According to r2SCAN meta-GGA, Sc2InN3 (Immm, no. 71) ((010) in-plane biaxial strain of -0.8%) has a volume of 11.8 Å³/atom. According to GLLB-SC, CaMgSe2 (P4/mmm, no. 123) (remark: doubtful) has an electron effective mass of 0.33 m_e. At the r²SCAN+D3(BJ) level, orthorhombic copper germanium selenide ((001) in-plane biaxial strain of +1%) shows a density of states within about 0.2 eV of the Fermi level of 0.136 states/eV per atom. When Si0.75Ge0.25 (diamond-type random alloy, Fd-3m) is measured, the highest zone-centre phonon is 502 cm⁻¹ (film, 300 K, Raman scattering). At the MACE-MPA-0 (machine-learned potential) level, GeSi3 (I-42d, no. 122) (uniaxially strained by +3% along [100]) (remark: without LO-TO splitting) shows a highest zone-center phonon of 393 cm-1. At the HSE06 hybrid DFT level, AuAlSe2 (I-42d, no. 122) (fixed AgAlSe2 cell) shows a calculated band gap of 1.11 eV. According to r²SCAN+SOC, YLu3Zr2P6 (Amm2) has a density of states within about 0.4 eV of the Fermi level of 0.255 states/eV per atom. According to r2SCAN meta-GGA, Cu2CdHfSe2Te2 (Fmm2, no. 42) ((001) in-plane biaxial strain of +1%) has a longest distance from Hf to its first shell of neighbours of 2.741 Å and a strain normal to the (001) plane of -1.354 %. At the DFT (PBEsol) level, YHf2N3 (P-3m1, no. 164) (uniaxially strained by -1% along [0001]) shows a lowest optical phonon at the zone centre (negative if imaginary) of 105.7 cm⁻¹. According to r2SCAN meta-GGA, LaAgZnAs2 (P3m1, no. 156) (remark: without LO-TO splitting) has a highest zone-center phonon of 187 cm-1. At the OFR2 level, TiTa2Nb3 (P4/mmm, no. 123) (uniaxially strained by -3% along [110]) shows a volume of 17.5 Å³/atom. In the lab, TiS2 (C6, P-3m1) shows an optical gap of 0.7 eV (298 K, Ti1+xS2, x near 0). According to SCAN, cubic TiS2 (Fd-3m) has a calculated band gap of 0.00 eV. According to r²SCAN-L, AgInGeSe4 (I-4) (+1.5% uniaxial strain along [001]) has a volume of 27.0 Å³/atom. At the HSE06+D3(BJ) level, ZrOHI (R-3m, no. 166) (under an applied pressure of 8 GPa) shows a lowest optical phonon at the zone centre (negative if imaginary) of 75.70 cm⁻¹. According to PET-MAD-S 1.6 (machine-learned potential), MgSc2Zr (P4mm, no. 99) (remark: without LO-TO splitting) has a highest zone-center phonon of 244 cm-1. In the lab, ZnSe (zincblende, F-43m) shows a static permittivity of 9.2. At the r2SCAN meta-GGA level, zinc monoselenide (ZnSe) (R3m, no. 160) shows a static dielectric constant of 9.4. At the DFT (PBEsol) level, PbSc2RuO6 (R3, no. 146) shows a volume of 12.5 Å³/atom. At the DFT (PBEsol) level, InGa2BSb3P (Cm, no. 8) (remark: without LO-TO splitting) shows a highest zone-center phonon of 583 cm-1. At the vdW-DF3-opt1 level, Sr2Al2Si2P3N3 (P1, no. 1) (remark: doubtful) shows a hole mass (harmonic mean over directions) of 0.662 m_e. At the DFT (PBEsol) level, Zn2Cd2Se3Te (Pm, no. 6) shows a lattice constant a of 6.975 Å, a lattice constant b of 4.194 Å, a lattice constant c of 7.256 Å, a density of 5.634 g/cm³, a mean distance to the nearest neighbour of 2.534 Å and a β of the conventional cell of 90.03 °. At the DFT-LDA level, Zr3MoRu2 (P4/mmm, no. 123) shows a density of states within about 0.2 eV of the Fermi level of 0.694 states/eV per atom. At the MS1 level, LaPdCuZn (R3m) shows a volume of 19.9 Å³/atom. According to HSE06 hybrid DFT, Cd3Hg3Se2Te4 (C222) has a calculated band gap of 0.61 eV. According to MACE-MPA-0 (machine-learned potential), Zr3SnH (Pm-3m, no. 221) has a lowest optical phonon at the zone centre (negative if imaginary) of 149.6 cm⁻¹. At the r2SCAN meta-GGA level, TiV2Ga3 (Cmmm, no. 65) (uniaxially strained by -2.4% along [010]) shows a density of states within about 0.2 eV of the Fermi level of 0.486 states/eV per atom, an energy relative to the unstrained cell of 2.916 meV/atom and a uniaxial stress, positive in tension of -2.657 GPa. At the SevenNet-l3i5 (machine-learned potential) level, CaNi2AgZn2 (P-3m1, no. 164) shows a bulk modulus of 70 GPa. According to MACE-MPA-0 (machine-learned potential), LuZrTi2P2 (I4mm) (-0.75% biaxial strain in the (001) plane) (remark: without LO-TO splitting) has a highest zone-center phonon of 339 cm-1. According to DFT (PBEsol), VPd (P4/mmm, no. 123) has a volume of 13.6 Å³/atom. At the PBEsol+U level, Ba2LaFeO6 (Fm-3m) (remark: not the ground state) shows a largest spin moment on one atom of 3.154 μB. According to HSE06 hybrid DFT, LaLu2Zn (P4mm, no. 99) has a calculated band gap of 0.00 eV. According to DFT-LDA, Sc4Zn3Si (R-3m, no. 166) has a density of states within about 0.2 eV of the Fermi level of 0.715 states/eV per atom. According to HSE12s, SrCaPI (R3m) has a calculated smallest direct gap of 2.561 eV. According to MACE-MPA-0 (machine-learned potential), MgZnO2 (P3m1, no. 156) has a volume of 12.3 Å³/atom.